- tetragonal CdSiP2 (space group I-42d, No. 122): r2SCAN+rVV10 mean refractive index change per unit pressure -3.41 10⁻³ per GPa, maximum stress-optic coefficient 39.09 per TPa, maximum M_2 (longitudinal acoustic mode) 16.64 10⁻¹⁵ s³/kg, maximum Brillouin figure of merit n⁷p²/(ρv) 159 10⁻⁹ m² s/kg
- FeGa4As4Se (space group Cm): r2SCAN+rVV10 ΔE_f -0.4 eV atom⁻¹
- RbReO4 (space group P21/c): r2SCAN theoretical density 4.70 g/cm^3, cohesion energy 5.31 eV atom⁻¹; vs experiment: RbReO4 (H0_4, I41/a): density 4.99 g/cm³
- sulvanite-type Cu3VSe4: r2SCAN, of the electrons alone refractive index n 2.783, optical anisotropy Δn 0.000
- MgRuAl2 (space group P4/mmm): r2SCAN magnetization M 0.0 μ_B/atom
- trigonal Ag4PbSeI4 (space group P3m1, No. 156): r2SCAN theoretical density 6.11 g/cm^3, cohesion energy 2.53 eV atom⁻¹
- cubic SrVO3 (space group Pm-3m): r2SCAN magnetization M 0.2 μ_B/atom
- hexagonal KAcO2 (space group P63/mmc, No. 194): PBEsol ΔE_f -2.6 eV atom⁻¹
- orthorhombic HCN (space group Imm2, No. 44): r2SCAN+D4 theoretical density 1.15 g/cm^3, decomposition energy ΔE_d (compound minus competing phases) 505 meV per atom
- RbScW2O8 (space group P-3m1): HSE06 theoretical E_gap 5.8 eV
- trigonal Rb2In4O7 (space group P-31m, No. 162): r2SCAN+rVV10 magnetization M 0.0 μ_B/atom
- tetragonal CsVWO6 (space group P41, No. 76): r2SCAN high-frequency relative permittivity 4.90, lowest optical phonon frequency 40 cm-1, maximum zone-center phonon frequency with LO-TO splitting 962 cm-1, maximum principal refractive index n_max 2.28, maximum principal value of the vanadium Born effective charge tensor 9.28 e
- cubic NaTh3PbAs3 (space group Pm-3m, No. 221): r2SCAN ΔE_f -1.0 eV atom⁻¹
- rhombohedral DyOCl (space group R-3m, No. 166): r2SCAN+rVV10 (remark: 4f levels left out) theoretical band gap E_g of an isolated single layer 4.88 eV
- rhombohedral Cr2S3: HSE06 theoretical E_gap 1.3 eV; vs experiment: band gap 0.98 eV (powder, UV-Vis absorption)
- ZnAlSbSe (space group Cc): a calculation of effective masses (r2SCAN on HSE06's structure, without spin-orbit coupling) minimum eigenvalue of the hole effective-mass tensor 0.39 mₑ, m_h* along the heaviest direction 1.54 mₑ, separation ΔE between the top valence band and the next lower band at the hole band edge 0.21 eV, closest approach in energy of the next band to the lowest conduction band in the vicinity of the CBM 0.45 eV, minimum splitting between the top two valence bands near the VBM 0.10 eV, mean m* of the heavier charge carrier (r²SCAN) 0.75 mₑ